Simulation summary

LaIr2In2 (I4/mmm) | r2SCAN | D_calc: 11.26 g/cm3 | average nearest-neighbor distance: 2.796 Å | a: 4.549 Å | unit-cell edge length c: 10.73 Å | mean distance between the indium site and the 5 closest atoms: 2.649 Å
CaRhSi5 (P4/mmm) | LDA | enthalpy of formation: -0.25 eV/atom
cubic MgSc3O (Pm-3m), [110], [001] shear strain component = +1.5% | PBEsol (remark: without LO-TO splitting) | highest phonon wavenumber at q = 0 (without LO–TO splitting): 421 cm⁻¹
tetragonal Ta4Mo (I4/m) | PET-OMAD-S (machine-learned potential) | enthalpy of formation: -0.10 eV/atom
Na2TiTeO6 (Fm-3m) | PBEsol | bulk modulus B: 173 GPa
hexagonal Fe3Sn2Pb (P-6m2) | r2SCAN (remark: without LO-TO splitting) | highest phonon wavenumber at q = 0 (without LO–TO splitting): 252 cm⁻¹
trigonal Nb3Se2Te4 (P3m1), at 1 GPa | r²SCAN+rVV10+SOC | N(E) within ~0.2 eV of EF: 0.978 states/eV per atom
CsPbBr3 (R-3c) | ωB97X | cell volume per atom: 41.6 Å³ per atom [experimental value: CsPbBr3 (Pnma): volume = 39.83 Å³/atom (diffraction)]
trigonal NaLiZnS2 (P3m1) | evGW0@r²SCAN | theoretical band gap Eg: 4.00 eV [experimental value: NaLiZnS2 (alloy, P-3m1): band gap = 3.41 eV (UV-Vis transmission)]
BaIn2TeSe3 (C2), -3% biaxial strain in the (100) plane | r2SCAN (remark: without LO-TO splitting) | highest phonon wavenumber at q = 0 (without LO–TO splitting): 232 cm⁻¹
orthorhombic Au2Zn (Cmc21), constrained to the Au2Al lattice | r2SCAN | N(E) within ~0.2 eV of EF: 0.299 states/eV per atom | direction-averaged Drude plasma frequency: 7.659 eV | direction-averaged resistivity scaling figure of merit (ρ0λ): 9.757 10⁻¹⁶ Ω m²
orthorhombic VWRhAu (Pmmm) | LDA (remark: without LO-TO splitting) | highest phonon wavenumber at q = 0 (without LO–TO splitting): 250 cm⁻¹